Calculations on TiHfCN in P4/mmm, No. 123 with DFT-PBEsol yield an elastic Debye temperature of 680.7 K.
With hybrid DFT (HSE06), we obtain for CrPtS4 in P2/m, No. 10 a net moment of 0.4 μB/atom.
With PBE+D3(BJ), we obtain for GeSnSe4 in P-3m1 an energy of formation of -0.2 eV/atom.
Calculations on TiWO5 in Amm2, No. 38 with LAK (remark: doubtful: it includes the strain energy of another functional's geometry) yield an energy of formation of -2.7 eV/atom.
Calculations on a sheet of VOCl (+1% biaxial strain in its plane) with DFT-PBEsol yield a density of states within about 0.2 eV of the Fermi level of 0.776 states/eV per atom, a spin polarisation near the Fermi level of 99.83 %, a largest spin moment on one atom of 1.851 μB, an energy relative to the unstrained cell of 1.782 meV/atom and a mean in-plane stress, positive in tension of 1.571 N/m.
With optB88-vdW, we obtain for Hf2ZrS6 in P-3m1, No. 164 a volume of 22 Å³/atom.
Measurements on NbNO (P21/c) find a volume of 10.65 Å³/atom (diffraction). Calculations on baddeleyite-type NbNO in P2_1/c, No. 14 with MACE-MPA-0 (machine-learned potential) yield a volume of 11 Å³/atom.
Calculations on HgTiPt2 in Fm-3m with DFT-PBE yield a lowest optical phonon at the zone centre (negative if imaginary) of 68.16 cm⁻¹.
With DFT-PBEsol, we obtain for corundum-type Mg4Ta2O9 in P-3c1 (+1.2% biaxial strain in the (11-20) plane) an energy relative to the unstrained cell of 2.503 meV/atom and a mean in-plane stress, positive in tension of 3.345 GPa.
Calculations on V4Co4SnSi3 in P-43m with PET-OMat-S (machine-learned potential) yield an energy of formation of -0.4 eV/atom.
With DFT-PBEsol, we obtain for CuInSSe in Pmm2, No. 25 a volume of 22 Å³/atom.
With GFN1-xTB (tight binding), we obtain for GeSi7 in R3m, No. 160 ((0001) in-plane biaxial strain of +1.6%, no out-of-plane cell relaxation) a calculated band gap of 0.3 eV.
Calculations on Li2GeTeO6 in R3, No. 146 (-1% isotropic strain within the (0001) plane) with PET-OMat-S (machine-learned potential) yield an energy relative to the unstrained cell of 1.747 meV/atom and a mean in-plane stress, positive in tension of -2.918 GPa.
In the lab, SrO (Fm-3m) shows a smallest direct gap of 5.79 eV (NaCl type, single crystal, 2 K, direct gap at X point). Calculations on rock salt SrO in Fm-3m, No. 225 with PBE+D3 yield a calculated smallest direct gap of 3.371 eV.
Calculations on LiGe3P3 in Pmc21 with DFT-PBEsol yield a hole mass (harmonic mean over directions) of 0.356 m_e.
Calculations on Cu6SnGe in Pmm2 with SevenNet-0 (machine-learned potential) yield a volume of 14 Å³/atom.
Calculations on NiCu3 in R-3m, No. 166 with PET-OMAD-S (machine-learned potential) yield a volume of 11 Å³/atom.
With MACE-MPA-0 (machine-learned potential), we obtain for beta-quartz SiO2 an energy relative to the P43212 structure of 12.19 meV/atom.
With DFT-PBEsol, we obtain for Ba2ZrTiO6 in P4/mmm (-1.5% uniaxial strain along [110]) (remark: doubtful) a mean electron mass of 0.66 m_e.
Calculations on Ba2SbNbS6 in P-3m1, No. 164 with PET-MAD-S 1.6 (machine-learned potential) yield a volume of 26 Å³/atom.
Experiment gives Y2GeO5 (C2/c) b = 6.829 Å (300 K, powder XRD, on the paper's own axes). Experiment gives Y2GeO5 (phase not stated) a density of 4.83 g/cm³. With DFT-PBEsol, we obtain for Y2GeO5 in C2/c, No. 15 a lattice constant a of 14.86 Å, a lattice constant b of 6.799 Å, a lattice constant c of 10.39 Å, a density of 4.926 g/cm³, a mean distance to the nearest neighbour of 1.918 Å and a β of the conventional cell of 121.9 °.
As measured, unstrained Ni3Fe (Pm-3m) has an ordered moment of 2.97 μB (for Fe, neutron diffraction). With DFT (LDA), we obtain for L12 Ni3Fe in Pm-3m, No. 221 (-1.5% isotropic strain within the (001) plane) a density of states at the Fermi level of 0.790 states/eV per atom, a mean Fermi velocity of 2.979 10⁵ m/s, a spin polarisation near the Fermi level of -61.14 % and a largest spin moment on one atom of 2.807 μB.
With DFT (r2SCAN), we obtain for Mn2PI in P-6m2 (remark: not the ground state) a density of states within about 0.2 eV of the Fermi level of 0.484 states/eV per atom, a mean Fermi velocity of 3.577 10⁵ m/s, a spin polarisation near the Fermi level of 10.59 % and a largest spin moment on one atom of 3.912 μB.
As measured, Cr2S3 (phase not stated) has a formation enthalpy of -110 kcal/mol (298 K). With DFT (LDA), we obtain for Cr2S3 in R-3, No. 148 an energy of formation of -0.9 eV/atom.
Calculations on In2SeS in P-3m1, No. 164 with PET-OMAD-S+D3(BJ) (machine-learned potential) yield a shear modulus (Hill average) of 18.32 GPa, a Young's modulus (Hill average) of 47.28 GPa, an elastic constant C11 of 72.51 GPa, an elastic constant C12 of 30.74 GPa, an elastic constant C13 of 19.54 GPa and an elastic constant C33 of 58.40 GPa.
With DFT-PBEsol, we obtain for W3MoGe3Si5 in P4mm, No. 99 a volume of 14 Å³/atom.
Calculations on Na2WO4 in Cmcm, No. 63 with optB88-vdW yield a calculated smallest direct gap of 4.586 eV.
Calculations on BaPbZr2O6 in P4/mmm with MACE-MPA-0 (machine-learned potential) yield a shear modulus (Hill average) of 76.91 GPa, a Young's modulus (Hill average) of 198.2 GPa, an elastic constant C11 of 288.7 GPa, an elastic constant C12 of 94.44 GPa, an elastic constant C13 of 88.30 GPa and an elastic constant C33 of 285.9 GPa.
Calculations on KSbO2 in R-3m, No. 166 with MACE-MPA-0 (machine-learned potential) yield an elastic constant C44 of 27.38 GPa, a Poisson's ratio (Hill average) of 0.304, a longitudinal speed of sound in a polycrystal of 4.981 km/s, a transverse speed of sound in a polycrystal of 2.645 km/s and an elastic Debye temperature of 340.1 K.
Calculations on Nb8As3P5 in Cm, No. 8 (+3% isotropic strain within the (001) plane) with DFT (r2SCAN) yield a lattice constant a of 12.42 Å, a lattice constant b of 3.477 Å, a lattice constant c of 13.29 Å, a density of 6.787 g/cm³, a mean distance to the nearest neighbour of 2.578 Å and a shortest distance from Nb to its first shell of neighbours of 2.546 Å.
With DFT-PBEsol, we obtain for TaTi3Si4 in Pmmm a density of states within about 0.2 eV of the Fermi level of 0.557 states/eV per atom.
With DFT (r2SCAN), we obtain for TiVO4 in I-4m2, No. 119 ((001) in-plane biaxial strain of +3.6%, no out-of-plane cell relaxation) a density of states within about 0.2 eV of the Fermi level of 0.602 states/eV per atom, a spin polarisation near the Fermi level of 100 % and a largest spin moment on one atom of 0.892 μB.